First-principles data

At the DFT (LDA) level, CdPt3 (space group P4/mmm) shows a calculated band gap of 0.00 eV.
At the vdW-DF-cx level, Zr2AuGa (space group Pmm2) shows a calculated band gap of 0.00 eV.
According to DD-RSH-CAM, RbNaCa2P2 (space group P4mm) has a calculated band gap of 2.12 eV.
Measurements on SnO2 (P42/mnm) find a band gap of 3.6 eV (bulk). According to hybrid DFT (HSE06), SnO2 (space group C2/m) has a calculated band gap of 3.54 eV.
At the DFT (r2SCAN) level, CsMgBiBr6 (space group P312) shows a calculated band gap of 3.91 eV.
At the r2SCAN+SOC level, In4N3Sb (space group Pm) shows a calculated band gap of 0.00 eV.
According to B1WC, WLaBaNaO6 (space group F-43m) has a calculated band gap of 3.80 eV.
Experimentally, SiP (Cmc21) has a band gap of 1.71 eV. According to HISS+SOC, SiP (space group R-3m) has a calculated band gap of 1.29 eV.
At the MGGAC level, Ga3B2As4Sb (space group R3m) shows a calculated band gap of 0.74 eV.
In the lab, S (orthorhombic, Fddd) shows a band gap of 2.6 eV. At the HSE06+D3 level, S (space group C222_1) shows a calculated band gap of 2.91 eV.
According to hybrid DFT (HSE06), AgBa2P (space group R3m) has a calculated band gap of 1.23 eV.
According to DFT (LDA), Sn5STe4 (space group R-3m) (on the lattice of Pb5STe4) (remark: doubtful: the gap is so narrow that the bands may be crossed or inverted) has a calculated band gap of 0.07 eV.